{"compound": "NaLi5Bi2", "space_group": "P3m1", "method": "LDA", "remark": "without LO-TO splitting", "ω_max(Γ) [cm⁻¹]": 389}
{"compound": "mercury sulfide (HgS)", "space_group": "P3221", "method": "GGA-PBE", "remark": "without LO-TO splitting", "ω_max(Γ) [cm⁻¹]": 337, "experiment": "highest zone-centre phonon = 342 cm⁻¹ (Raman and infrared spectroscopy)"}
{"compound": "zinc oxide (ZnO)", "space_group": "F-43m", "system": "-0.5% biaxial strain in the (111) plane", "method": "Tersoff (force field)", "remark": "without LO-TO splitting", "ω_max(Γ) [cm⁻¹]": 667, "experiment": "ZnO (P63mc): highest zone-centre phonon = 552 cm⁻¹ (the silent B1 mode, at 10 K, by inelastic neutron scattering, on a single crystal)"}
{"compound": "carbon (C)", "system": "two-dimensional structure, +0.8% biaxial strain in its plane", "method": "WC", "remark": "without LO-TO splitting", "ω_max(Γ) [cm⁻¹]": 1542}
{"compound": "Mg2Cd2S3Se", "space_group": "Cmmm", "method": "PET-OMAD-S (machine-learned potential)", "remark": "without LO-TO splitting", "ω_max(Γ) [cm⁻¹]": 288}
{"compound": "In2PAs", "space_group": "P-4m2", "system": "+2% uniaxial strain along [001]", "method": "SevenNet-l3i5+D3(BJ) (machine-learned potential)", "remark": "without LO-TO splitting", "ω_max(Γ) [cm⁻¹]": 319}
{"compound": "InBNP", "space_group": "P-6m2", "method": "rVV10", "remark": "without LO-TO splitting", "ω_max(Γ) [cm⁻¹]": 718}
{"compound": "indium(I) iodide (InI)", "system": "two-dimensional structure, +1% uniaxial strain in its plane, at right angles to a shortest lattice vector, other dimensions held", "method": "PET-OMAD-S (machine-learned potential)", "remark": "without LO-TO splitting", "ω_max(Γ) [cm⁻¹]": 102}